Benchmark for C4H4F3LiO6S (P21/c)

Volume: calculated: r2SCAN+rVV10 10.72 Å³/atom | lab: 11.26 Å³/atom (110 K, diffraction)